[a learned potential, on a structure that the potential relaxed and DFT didn't] Y₂PbN [P4/nmm, tetragonal]: equilibrium volume V_0 from ML force field relaxation only (no DFT relaxation) = 22.66 Å3/atom, formation energy from a machine-learning potential on its own relaxed structure without DFT relaxation = -1.199 eV per atom, energy relative to competing phases from a machine-learning potential, on a geometry optimized with the potential but not with DFT = 108 meV/atom
[a learned potential, on a structure that the potential relaxed and DFT didn't] Sc₂Co₃Ga₉ [P4/mmm, tetragonal]: equilibrium volume V_0 from ML force field relaxation only (no DFT relaxation) = 14.73 Å3/atom, formation energy from a machine-learning potential on its own relaxed structure without DFT relaxation = -0.433 eV per atom, energy relative to competing phases from a machine-learning potential, on a geometry optimized with the potential but not with DFT = 65 meV/atom
[a learned potential, on a structure that the potential relaxed and DFT didn't] Hg3In2 [I-43d]: equilibrium volume V_0 from ML force field relaxation only (no DFT relaxation) = 26.27 Å3/atom, formation energy from a machine-learning potential on its own relaxed structure without DFT relaxation = 0.065 eV per atom, energy relative to competing phases from a machine-learning potential, on a geometry optimized with the potential but not with DFT = 100 meV/atom
[a learned potential, on a structure that the potential relaxed and DFT didn't] MnCoGa₂ [Pnma, orthorhombic]: equilibrium volume V_0 from ML force field relaxation only (no DFT relaxation) = 14.60 Å3/atom, formation energy from a machine-learning potential on its own relaxed structure without DFT relaxation = -0.185 eV per atom, energy relative to competing phases from a machine-learning potential, on a geometry optimized with the potential but not with DFT = 84 meV/atom; vs experiment: MnCoGa2 (Fm-3m): volume 12.47 Å³/atom (diffraction)
[a learned potential, on a structure that the potential relaxed and DFT didn't] CuAg2Zn3 [P4/mmm]: equilibrium volume V_0 from ML force field relaxation only (no DFT relaxation) = 14.49 Å3/atom, formation energy from a machine-learning potential on its own relaxed structure without DFT relaxation = -0.087 eV per atom, energy relative to competing phases from a machine-learning potential, on a geometry optimized with the potential but not with DFT = 4 meV/atom
[a learned potential, on a structure that the potential relaxed and DFT didn't] Li₃Ga [Cmcm, orthorhombic]: equilibrium volume V_0 from ML force field relaxation only (no DFT relaxation) = 15.73 Å3/atom, formation energy from a machine-learning potential on its own relaxed structure without DFT relaxation = -0.208 eV per atom, energy relative to competing phases from a machine-learning potential, on a geometry optimized with the potential but not with DFT = 18 meV/atom
[a learned potential, on a structure that the potential relaxed and DFT didn't] Sc₃ZrC [Pm3̄m, cubic]: equilibrium volume V_0 from ML force field relaxation only (no DFT relaxation) = 19.56 Å3/atom, formation energy from a machine-learning potential on its own relaxed structure without DFT relaxation = -0.104 eV per atom, energy relative to competing phases from a machine-learning potential, on a geometry optimized with the potential but not with DFT = 320 meV/atom
[a learned potential, on a structure that the potential relaxed and DFT didn't] CrAl4 [Im-3m]: equilibrium volume V_0 from ML force field relaxation only (no DFT relaxation) = 18.21 Å3/atom, formation energy from a machine-learning potential on its own relaxed structure without DFT relaxation = 0.005 eV per atom, energy relative to competing phases from a machine-learning potential, on a geometry optimized with the potential but not with DFT = 136 meV/atom; vs experiment: CrAl4 (phase not stated): formation enthalpy -16.4 kcal/mol (298 K)
[a learned potential, on a structure that the potential relaxed and DFT didn't] Pt₂TcO₄ [C2/m, monoclinic]: equilibrium volume V_0 from ML force field relaxation only (no DFT relaxation) = 11.64 Å3/atom, formation energy from a machine-learning potential on its own relaxed structure without DFT relaxation = -0.787 eV per atom, energy relative to competing phases from a machine-learning potential, on a geometry optimized with the potential but not with DFT = 127 meV/atom
[a learned potential, on a structure that the potential relaxed and DFT didn't] Nb₂NiIn₈ [P4/mmm, tetragonal]: equilibrium volume V_0 from ML force field relaxation only (no DFT relaxation) = 24.47 Å3/atom, formation energy from a machine-learning potential on its own relaxed structure without DFT relaxation = 0.030 eV per atom, energy relative to competing phases from a machine-learning potential, on a geometry optimized with the potential but not with DFT = 171 meV/atom
[a learned potential, on a structure that the potential relaxed and DFT didn't] SrPd₃B [Pm3̄m, cubic]: equilibrium volume V_0 from ML force field relaxation only (no DFT relaxation) = 16.22 Å3/atom, formation energy from a machine-learning potential on its own relaxed structure without DFT relaxation = -0.469 eV per atom, energy relative to competing phases from a machine-learning potential, on a geometry optimized with the potential but not with DFT = 87 meV/atom
[a learned potential, on a structure that the potential relaxed and DFT didn't] MgAl2As2Te2Se2 [P-3m1]: equilibrium volume V_0 from ML force field relaxation only (no DFT relaxation) = 25.79 Å3/atom, formation energy from a machine-learning potential on its own relaxed structure without DFT relaxation = -0.701 eV per atom, energy relative to competing phases from a machine-learning potential, on a geometry optimized with the potential but not with DFT = 56 meV/atom
[a learned potential, on a structure that the potential relaxed and DFT didn't] LiTi₅Tc₃ [P3m1, trigonal]: equilibrium volume V_0 from ML force field relaxation only (no DFT relaxation) = 15.06 Å3/atom, formation energy from a machine-learning potential on its own relaxed structure without DFT relaxation = -0.244 eV per atom, energy relative to competing phases from a machine-learning potential, on a geometry optimized with the potential but not with DFT = 86 meV/atom
[a learned potential, on a structure that the potential relaxed and DFT didn't] BeMnF₄ [Cmcm, orthorhombic]: equilibrium volume V_0 from ML force field relaxation only (no DFT relaxation) = 11.75 Å3/atom, formation energy from a machine-learning potential on its own relaxed structure without DFT relaxation = -3.257 eV per atom, energy relative to competing phases from a machine-learning potential, on a geometry optimized with the potential but not with DFT = 22 meV/atom
[a learned potential, on a structure that the potential relaxed and DFT didn't] CaGa₂As₂Se₂S₂ [R3̄m, rhombohedral]: equilibrium volume V_0 from ML force field relaxation only (no DFT relaxation) = 23.70 Å3/atom, formation energy from a machine-learning potential on its own relaxed structure without DFT relaxation = -0.934 eV per atom, energy relative to competing phases from a machine-learning potential, on a geometry optimized with the potential but not with DFT = 68 meV/atom
[a learned potential, on a structure that the potential relaxed and DFT didn't] Nb₆PbTe [P4/nmm, tetragonal]: equilibrium volume V_0 from ML force field relaxation only (no DFT relaxation) = 19.71 Å3/atom, formation energy from a machine-learning potential on its own relaxed structure without DFT relaxation = -0.104 eV per atom, energy relative to competing phases from a machine-learning potential, on a geometry optimized with the potential but not with DFT = 36 meV/atom